Computed values

PbFeO(BO3) in Pnma by HSE06+D3 → calculated least direct gap 3.54 eV
rock salt potassium fluoride, at the r²SCAN equilibrium geometry by QSGW → calculated least direct gap 13.15 eV; vs observed: band gap = 11.0 eV (NaCl structure, approximate value)
zircon dysprosium vanadate by optB86b-vdW (remark: 4f levels left out) → calculated least direct gap 2.90 eV; vs observed: band gap = 3.72 eV (powder, diffuse reflectance)
olivine-type beryllium aluminate, at the r²SCAN equilibrium geometry by B3LYP → calculated least direct gap 8.83 eV; vs observed: band gap = 9.0 eV (single crystal, 300 K, estimate from VUV reflection and luminescence excitation spectra)